First-principles data

Within DFT (r2SCAN), Be3CdS4 (R3m) is found to have a lattice thermal conductivity along the most conductive direction at 300 K (BTE, r2SCAN) of 20.20 W m⁻¹ K⁻¹ and a κ_L(isotopically pure)/κ_L(natural) − 1 (r2SCAN, 300 K) of 3.4 %.

Within DFT (r2SCAN), NaNbS2 (P6_3/mmc) is found to have an electronic dielectric permittivity ε_el (r2SCAN meta-GGA) of 10.80.

Bi3SbSe6 (P2_1/m) was studied in r2SCAN+rVV10, where its ρ_calc equals 7.20 g/cm³, its E_hull (compound itself excluded from the hull) equals 9 meV atom⁻¹ and its atomization energy per atom equals 3.06 eV atom⁻¹.

O9Ta2Zn4 (P-3c1) was studied in DFT (r2SCAN), where its ρ_calc equals 7.77 g/cm³, its E_hull (compound itself excluded from the hull) equals 31 meV atom⁻¹ and its atomization energy per atom equals 5.46 eV atom⁻¹.

Within DFT (r2SCAN), Ge3O8Zn2 (P4_332) is found to have a volume of 10.7 Å³ per atom. In the lab, Ge3O8Zn2 (P4332) shows a volume of 10.65 Å³/atom (diffraction).

Within DFT (r2SCAN), InNi5Sc12 (Immm) is found to have a ΔE_f of -0.37 eV atom⁻¹.

CoMgZn (110) (Imma) was studied in DFT (r2SCAN), where its surface energy γ equals 1.53 J/m^2.

Within hybrid DFT (HSE06), samaria (C2/m) (remark: 4f levels left out) is found to have a calculated band gap E_g of 5.26 eV. As measured, Sm2O3 (B-form, C2/m) has an optical gap of 5.04 eV (film, 298 K, UV absorption edge).

Within DFT (r2SCAN), Ca8Mg (I4/mmm) is found to have a ρ_calc of 1.59 g/cm³, an E_hull (compound itself excluded from the hull) of 26 meV atom⁻¹, an atomization energy per atom of 2.05 eV atom⁻¹ and an electronic DOS g(E_F) of 1.05 per eV per atom.

Cu2O3Sr (Cmmm) was studied in r2SCAN+U, where its incompressibility equals 108 GPa.

BiO6ScSr2 (010) (P2_1/c) was studied in DFT (r2SCAN), where its surface energy γ equals 1.29 J/m^2.

InO4Zn3 (I-42m) was studied in phonons alone in r2SCAN, at 300 K, where its conduction-electron mean free path at 300 K calculated with r2SCAN plus any correction for spin-orbit interaction equals 7.2 nm and its ρ_ph(300 K) equals 41.31 uOhm cm.

Sb3AsTe6 (Cm) was studied in hybrid DFT (HSE06), where its calculated direct band gap equals 0.58 eV and its calculated E_g^SOC equals 0.22 eV.

BaCd4Ge2 (221) (P4_2/mnm) was studied in DFT (r2SCAN), where its surface energy γ equals 0.57 J/m^2.

Within DFT (r2SCAN), Lu2Mo4O15 (P2_1/c) is found to have a net magnetization of 0.00 Bohr magnetons per atom.

Within r2SCAN, with independent particles, HfZn4 (Imma) is found to have a film extinction coefficient at 193 nm of 2.50 and a n (film, λ = 193 nm) of 1.02.

Within the Boltzmann equation for a metal (on r2SCAN's electron-phonon coupling, with PBEsol's spin-orbit correction), Sb3SiZr2 (P-4m2) is found to have a conduction-electron mean free path at 300 K calculated with r2SCAN plus any correction for spin-orbit interaction of 9.8 nm, a resistivity due to phonon scattering at 300 K, calculated with the r2SCAN functional and any correction for spin-orbit interaction of 32.61 uOhm cm, a r2SCAN square-wire resistivity ρ (w = 8 nm, T = 300 K, any SOC correction included) of 50.0 uOhm cm, a τ_Drude (300 K, r2SCAN, SOC-corrected where applicable) of 14.6 fs, a resistivity along the most resistive direction divided by that along the least resistive (r²SCAN, any spin-orbit correction included) of 5.81 and a ρ_ph(300 K) along the best-conducting direction (r2SCAN, SOC-corrected where applicable) of 23.61 uOhm cm.

Within the Boltzmann equation for a metal (r2SCAN, scaled by Ziman's formula, with PBEsol's spin-orbit correction), Mo7Ta (C2/m) (spin-orbit: if heavy) is found to have a Ziman resistivity ρ_e-ph at T = 77 K (r²SCAN plus SOC correction, if any) of 0.59 uOhm cm.

Within r2SCAN+rVV10, Cl3CuLa3 (Pm-3m) is found to have a volume of 29.0 Å³ per atom.

Within r2SCAN disordered spins, Al2Fe8Si (C2/m) (transition: Curie) is found to have a mean-field T_C from the disordered local moment (DLM) state of 1779 K.

In4Te (I4/m) was studied in r2SCAN+rVV10, where its ρ_calc equals 7.10 g/cm³, its E_hull (compound itself excluded from the hull) equals 104 meV atom⁻¹, its atomization energy per atom equals 2.69 eV atom⁻¹ and its electronic DOS g(E_F) equals 0.38 per eV per atom.

Within G0W0@r2SCAN, LiSr4In3 (R-3m) is found to have a τ_e at 2 eV (G₀W₀) of 5.5 fs, a λ_IMFP of electrons at an energy of 2 eV (G0W0) of 2.1 nm, a λ_IMFP of electrons at an energy of 5 eV (G0W0) of 0.7 nm, a G0W0 hole lifetime at 2 eV of 1.7 fs and an inelastic scattering length of holes at 2 eV in the G0W0 approximation of 0.6 nm.

Mg3MoO6 (R3) was studied in r2SCAN+rVV10, where its minimum principal converse piezoelectric coefficient d with the field along the polar axis equals 0.9 pC/N, its maximum thickness-shear mode (TSM) coupling k² equals 12.1 %, its maximum e31,f equals 1.24 C/m² and its maximum piezoelectric energy-harvesting FOM (e31,f)²/(ε_0ε_r) equals 10.1 GPa.

Within DFT (r2SCAN), Ge2Pd2Sr (I4/mmm) is found to have an electron-phonon resistivity at 300 K along the direction of highest conductivity of 25.62 uOhm cm.

The (123) surface of Y3Pd2Zn9 (Immm) was studied in DFT (r2SCAN), where its surface energy γ equals 1.26 J/m^2.

Al2GaN3 (Cm) was studied in DFT (r2SCAN), where its κ_ph,a (300 K, r2SCAN BTE) equals 110.27 W m⁻¹ K⁻¹, its lattice thermal conductivity along the b axis at 300 K (BTE, r2SCAN) equals 155.99 W m⁻¹ K⁻¹, its lattice contribution to the c-axis thermal conductivity at 300 K from Boltzmann transport theory at the r2SCAN level equals 116.51 W m⁻¹ K⁻¹, its mean free path above which phonons carry half of the heat at 300 K (Boltzmann transport, r²SCAN) equals 624.8 nm, its r2SCAN-BTE orientationally averaged lattice thermal conductivity at 300 K in the isotopically pure limit equals 134.59 W m⁻¹ K⁻¹ and its four-phonon contribution to the total scattering rate of heat-carrying phonons at 300 K (BTE, r2SCAN) equals 2.0 %.

Within r2SCAN+rVV10, zinc-blende cadmium sulphide (F-43m) is found to have a volume of 25.0 Å³ per atom. Experimentally, CdS (F-43m) has a volume of 24.81 Å³/atom (diffraction).

CuPt-type GaInP2 was studied in G0W0@r2SCAN, before the exciton, where its calculated E_g (G0W0, no excitonic correction) equals 1.59 eV.

C15 Be2Ta was studied in derived from Eliashberg theory (on r2SCAN's linear response, with PBEsol's spin-orbit correction), where its defect-free depairing current density j_dp equals 0.00 MA/cm².

Ca3CdO4 (Imm2) was studied in hybrid DFT (HSE06), where its calculated band gap E_g equals 3.39 eV.

NiInCr4Se8 (F-43m) was studied in hybrid DFT (HSE06), where its calculated band gap E_g equals 1.02 eV.

Within a learned potential, at 300 K with vibrations, on a structure that the potential relaxed and DFT didn't, scandium monogermanide (Cmcm) is found to have a V(300 K) from an ML potential including phonons of 19.01 Å³ per atom.